First-principles data

## BaCuZnAl (R3m)
HSE06 results
calculated energy gap: 0.00 eV

## tellurium trioxide (R-3c), -2.4% uniaxial strain along [0001]
SG4 results
calculated energy gap: 1.46 eV
lab value: unstrained TeO3 (VF3-type rhombohedral (phase I, beta-TeO3), R-3c): band gap 3.25 eV (powder)